* Ti2LaLiO6 (R32): HSE06 calculated band gap 3.79 eV
* SiAsH6I (Cm): r2SCAN+D4 density 2.30 g/cm³
* Mn4B3C (Pm): r2SCAN largest atomic moment 2.32 μB, magnetisation 1.55 T, size of the spin polarisation at Fermi level 38 %, lead of parallel spins over the best other order 66 meV per magnetic atom
* tetragonal HfO2, no spin: r2SCAN density 10.50 g/cm³, cohesive energy 7.77 eV/atom [measured: HfO2 (monoclinic, P21/c): cohesive energy 7.6959 eV per atom (0 K); HfO2 (tetragonal, P42/nmc): density 10.01 g/cm³ (high-temperature phase)]
* Ti2Ni5Pt (C2/c): r2SCAN formation energy -0.55 eV/atom
* CsB2F7 (Cm): HSE06 volume 18.5 Å³/atom
* MnU3Sb5 (P63/mcm): r2SCAN largest atomic moment 4.09 μB, magnetisation 0.61 T, size of the spin polarisation at Fermi level 63 %, lead of parallel spins over the best other order 55 meV per magnetic atom
* Sn2Ni (Fm-3m): r2SCAN volume 20.1 Å³/atom
* Os4CaNaP4 (P4/mmm): r2SCAN+rVV10 formation energy -0.55 eV/atom
* LaC3N3 (P63/m): HSE06 calculated least direct gap 6.03 eV
* AlPS4 (P-42c): r2SCAN bulk modulus 15 GPa
* Al3CuPt2Zr3 (P-62m): r2SCAN magnetic moment 0.00 μB/atom
* Pt9Ca2Na3B2 (R-3m): the learned potential PET-MAD, at its own relaxed structure and not DFT's volume in a learned potential, at its own relaxed structure 16.74 Å³ per atom, formation energy in a learned potential, at its own relaxed structures -0.570 eV per atom, energy above rivals in a learned potential, at its own relaxed structures 121 meV per atom
* TeClF5 (P-1): r2SCAN+rVV10 density 3.65 g/cm³, energy above competing phases 9 meV/atom, cohesive energy 3.13 eV/atom
* PaLaRa2O6 (Fm-3m): HSE06 formation energy -3.31 eV/atom
* VTiCsF6 (F-43m): r2SCAN magnetic moment 0.00 μB/atom
* CoNaK2Cl6 (R-3): HSE06 calculated band gap 3.24 eV
* tetradymite-type Sb2Te2Se (R-3m): rev-vdW-DF2 magnetic moment 0.00 μB/atom
* TlI (I4/m): HSE06 calculated band gap 2.80 eV [measured: TlI (Cmcm): band gap 2.87 eV (single crystal, 2 K, polarised reflectance)]
* ordered Ti2Cd0.5Zn0.5 (P4/mmm), no spin: r2SCAN density 5.96 g/cm³, cohesive energy 3.67 eV/atom, states at Fermi level 0.862 per eV per atom
* NiAs-type CoS (P63/mmc): r2SCAN formation energy -0.37 eV/atom [measured: formation enthalpy -86.1 kJ/mol (298 K)]
* VMnB (P-62m): r2SCAN volume 9.4 Å³/atom
* 1T-Nb2CS2: r2SCAN+rVV10 volume 16.7 Å³/atom [measured: volume 15.82 Å³/atom (diffraction)]
* OsTlOBr4 (C2/m): vdW-DF3-opt2 formation energy -0.60 eV/atom
* AuKTe4 (P2/c): HSE06 calculated least direct gap 1.12 eV
* Fe2Na7O2F9 (C2/m): r2SCAN+U volume 13.6 Å³/atom
* AlCo4Fe3 (Im-3m): PBE volume 11.6 Å³/atom
* Cu3Si2S6 (P1), no spin: PBE formation energy -0.44 eV/atom
* Ni2La3B2N3 (I4/mmm): r2SCAN calculated band gap 0.00 eV [measured: band gap 0 eV (a metal, no gap)]
* NpLuN2 (P4/nmm): r2SCAN calculated band gap 0.00 eV
* Au7Ni2P (P63/mmc): r2SCAN volume 15.9 Å³/atom
* Sc2MgK2S5 (R3m): r2SCAN+rVV10 formation energy -1.96 eV/atom